Mg3Cd3Zn2S8 (P-4), neutral Zn vacancy (site 1 of 2), 32-atom cell / DD-r2SCANH / total spin magnetic moment of the cell 1.998 μ_B / max. atomic spin moment m_s 0.312 μ_B
TiMo3S7Se (Pm, no. 6), neutral S_Mo center (next to 5 S and 1 Se), 24 atoms/cell / HSE06+D3(BJ) / density of states within about 0.4 eV of the Fermi energy 0.232 states/eV per atom
hexagonal La2O3, Eu_La center, 1-in-18 replacement / DFT (PBEsol) / calculated largest energy gap near the Fermi level 2.974 eV / calculated occupied-unoccupied gap 0.204 eV [lab value: undoped La2O3 (P-3m1): band gap 5.5 eV]
yttrium silver sulfide (YAgS2), (001)-oriented film, roughly 12 angstroms thick, using the ordered phase's crystallographic axes, outermost sulfur atoms replaced by oxygen / DFT (PBEsol) / avg. NN distance r_NN 2.471 angstrom / vertical distance between the top and bottom atoms 9.187 angstrom / substituent–host NN distance in the slab 2.349 angstrom
Sn6As2Se3S (P-1, no. 2) / GAM / density of states within about 0.4 eV of the Fermi energy 0.407 states/eV per atom
Pt-Cu-Zn compound Pt2CuZn (R-3m, no. 166), (11-20) surface plane, 5.5 Å thick / optB88-vdW / density of states within about 0.2 eV of the Fermi energy 0.598 states/eV per atom
strontium titanium aluminum oxide (Sr3TiAl2O9) (P-3m1, no. 164), neutral V_O center (next to 2 Al), relative to the pure elements, supercell of 45 atoms / DFT (r2SCAN) / ΔE_f -0.31 eV
Pb2Sn2S3Se(1 1 0) surface (P4mm, no. 99), 14.7 Å thick / hybrid DFT (HSE06) / calculated direct band gap 0.882 eV
zinc indium sulfide (Zn2In2S5) (R3m, no. 160), two-dimensional (2D) nanosheet, 1-layer-thick film / BEEF-vdW / ΔH_f -0.61 eV atom⁻¹
zirconium nitride (Zr4N) (Cmce, no. 64), (1 1 0) surface plane, 8.4 Å thick / DFT (r2SCAN) / E_surf 2.33 J/m^2
zinc hafnium tin oxide (Zn4HfSnO8) (P2/m, no. 10), neutral O_i center, 28 atoms/cell / sX-LDA / calculated largest energy gap near the Fermi level 3.309 eV / calculated occupied-unoccupied gap 3.309 eV
HgIn2PbI3Cl (Cm) / optPBE-vdW (remark: doubtful: it includes the strain energy of another functional's geometry) / alloy formation enthalpy from the C2/m parent compounds HgIn2PbCl4 and HgIn2PbI4 4.190 meV atom⁻¹
β-InSe, Te_Se center, 1-in-16 replacement / DD-RSH-CAM / calculated largest energy gap near the Fermi level 1.504 eV / calculated occupied-unoccupied gap 1.504 eV [lab value: InSe (P63/mmc): band gap 1.34 eV (as the energy of the lowest free exciton, at 17 K, by optical absorption, on a single crystal)]
Cu2SnSiF12 (P-1) / TM (remark: doubtful: it includes the strain energy of another functional's geometry) / ΔH_f -2.36 eV atom⁻¹
Y-Rh-Au compound YRhAu2 (P4/mmm, no. 123), neutral V_Y center, relative to the pure elements, supercell of 32 atoms / DFT (LDA) (remark: doubtful: it includes the strain energy of another functional's geometry) / ΔE_f 5.38 eV
CaCoPdGe2 (I-4m2), neutral Co vacancy, 25-atom cell, from the pure elements / DFT (r2SCAN) (remark: doubtful) / ΔE_f 0.64 eV